Crystal; Space group; Method; Result; expt.
orthorhombic Fe₂CoSi; Pmmm; r2SCAN+SOC; spin magnetization 1.52 T; Fe2CoSi (F-43m): saturation moment per atom 1.22 μB (polycrystal, 5 K, SQUID magnetometry at 5 T)
orthorhombic Sc₅TiRu₆; Cmmm; r2SCAN; "imaginary part of the interband dielectric function at 3 eV 16; imaginary part of the interband dielectric function at 5 eV 15"; -
tetragonal ScMgPt₆; P4/mmm; r2SCAN; "λ_dip (reflectance) 610 nm; reflectivity at the dip 51 %"; -
orthorhombic Zr₄ZnGa₃; Pmm2; r2SCAN; "stiffness matrix element C11 198 GPa; stiffness matrix element C12 110 GPa; stiffness matrix element C13 52.3 GPa; stiffness matrix element C22 153 GPa; stiffness matrix element C23 72.1 GPa; stiffness matrix element C33 264 GPa"; -